Simulation summary

Compound; Symmetry; System; Functional; Remark; Result; experiment
Fe2Si; P-3m1; -; GGA-PBEsol; -; "lattice constant a 3.885 Å; unit-cell edge length c 4.777 Å; density 7.435 g/cm3; average distance from each atom to its closest neighbor 2.360 Å; shortest Fe–neighbor distance in the first coordination shell 2.345 Å; longest Fe bond length in the first coordination shell 2.401 Å"; "a = 3.978, c = 5.069 Å (single crystal, single-crystal X-ray diffraction); Fe2Si (phase not stated): density 7 g/cm³"
NbMnGa; P6₃/mmc, #194; -; rMGGAC; -; "average DOS within approximately ±0.2 eV of the Fermi level 0.494 states/eV per atom; maximum local spin moment 3.419 μ_B"; -
AuCu₂Al; P4/mmm, #123; -; r²SCAN; -; Debye characteristic temperature from elastic data 301.1 K; -
MgCoCuZn; Pmmm; -; GGA-PBEsol; -; theoretical VBM–CBM gap 0.00 eV; -
CsNa₂P; R3m, #160; constrained to the CsNa₂As lattice; LDA; -; theoretical VBM–CBM gap 0.00 eV; -
TaMn₄Au; F-43m, #216; -; HSE; doubtful; ΔHf 0.21 eV/atom; -
trigonal barium disilicide; -; -2% strain applied along the [1-100] axis; WC; -; "average DOS within approximately ±0.2 eV of the Fermi level 0.320 states/eV per atom; ⟨vF⟩ 5.709 10⁵ m/s; strain-induced change in total energy 2.894 meV per atom; axial stress under uniaxial loading (tensile positive) -1.727 GPa"; -
ZrTi₃Co₂Ni₂Ge₄; Pm, #6; under an applied pressure of 3 GPa; SOGGA11; -; theoretical VBM–CBM gap 0.00 eV; -
C6H5IN2; P-1; at 4 GPa; HSE06+D3; doubtful; hole conductivity effective mass (directional harmonic mean) 4.078 m_0; -
thortveitite-type Sc2Ge2O7; C2/m; at 6 GPa; HSE; -; theoretical VBM–CBM gap 6.60 eV; -
PtLi8; I4/mmm; -3.6% biaxial strain in the (001) plane; GGA-PBEsol; -; atomic volume 16.2 Å^3/atom; -
AuSbO₂; R-3m, #166; (0001) biaxial strain, ε = -3%; r²SCAN; -; "lattice constant a 3.503 Å; density 8.722 g/cm3; shortest Sb–neighbor distance in the first coordination shell 2.306 Å; longest Sb bond length in the first coordination shell 2.306 Å; ε⊥ (normal to the (0001) plane) 3.031 %"; -
H₂Hg₂O₃; P-3m1, #164; constrained to the H₂Cd₂O₃ lattice; r2SCAN+D3(BJ); -; average DOS within approximately ±0.2 eV of the Fermi level 0.195 states/eV per atom; -
NaAlSiO₄; I-4, #82; constrained to the AgAlSiO₄ lattice; HSEsol; -; theoretical minimum direct band gap 6.668 eV; -
SrMgAg₂Au₃; C2, #5; -; N12; -; atomic volume 20.1 Å^3/atom; -
Ge₄SiC₅; Cm, #8; +0.5% strain applied along the [010] axis; GGA-PBEsol; -; atomic volume 11.7 Å^3/atom; -
Na₄ZnP₂; R-3m, #166; -; HSE; -; "density 2.073 g/cm3; average distance from each atom to its closest neighbor 2.610 Å; lattice constant a 4.981 Å; unit-cell edge length c 24.52 Å; average distance from the P site to its first coordination shell 2.208 Å"; -
HgTeSe2; C2/m; -; vdW-DF3-opt2; doubtful: the gap is so narrow that the bands may be inverted; electron band mass 0.20 m_0; -
Rb₂H₄AsPO₈; C2, #5; -; MACE-MPA-0 (machine-learned potential); -; frequency of the lowest Γ-point optical mode (negative values denote imaginary frequencies) 55.82 cm^-1; -
CsMoSeO₆; P312, #149; -; LDA; -; average DOS within approximately ±0.2 eV of the Fermi level 0.196 states/eV per atom; -
arsenic pentachloride; P2₁/c, #14; -; optB88-vdW; doubtful: it includes the strain energy of another functional's geometry; ΔHf -0.60 eV/atom; -
L12 PtNi₃; Pm-3m, #221; +3% strain applied along the [110] axis; LDA; -; net magnetic moment μ 0.55 μ_B/atom; "unstrained PtNi3 (Cu3Au type (L1_2), ordered, Pm-3m): saturation moment per atom 0.38 μB (annealed, ordered; extrapolated to 0 K)"
A15 Nb₃Ir; -; +1% strain along [111], no Poisson relaxation; GGA-PBEsol; -; "average DOS within approximately ±0.2 eV of the Fermi level 0.678 states/eV per atom; strain-induced change in total energy 1.688 meV per atom; axial stress under uniaxial loading (tensile positive) 3.421 GPa"; -
TaCl₃Br; C2/m, #12; -; SevenNet-0+D3(BJ) (machine-learned potential); without LO-TO splitting; maximum zone-center phonon frequency (no LO-TO splitting) 347 cm^-1; -
MgHg₂Zn₂Se₅; C222₁, #20; -; GGA-PBEsol; -; atomic volume 25.7 Å^3/atom; -
Y₂MnS₄; Fd-3m, #227; +3% strain applied along the [001] axis; LDA; -; net magnetic moment μ 0.71 μ_B/atom; -
Bi₂InO₄F; C2/m, #12; (001) biaxial strain, ε = +1.6%; HSE; -; theoretical VBM–CBM gap 3.35 eV; -
monoclinic benzene (C₆H₆); -; under an applied pressure of 1.5 GPa; HSE06+BSE; -; "electron–hole binding energy of the lowest direct excitonic state 1.804 eV; refractive index at 589 nm including excitonic effects 1.968"; -
Sn₃Pb₃STe₅; Cm, #8; (001) biaxial strain, ε = -0.8%; GGA-PBEsol; -; atomic volume 30.6 Å^3/atom; -
Ti3Ru4; I4/mmm; -; r²SCAN; -; atomic volume 14.6 Å^3/atom; -
UIn; P4/mmm, #123; -; PET-OMat-S (machine-learned potential); -; frequency of the lowest Γ-point optical mode (negative values denote imaginary frequencies) 85.63 cm^-1; -
Sr2FeAsO6; I4/m; spins alternating (101) planes; HSE; -; theoretical VBM–CBM gap 3.29 eV; -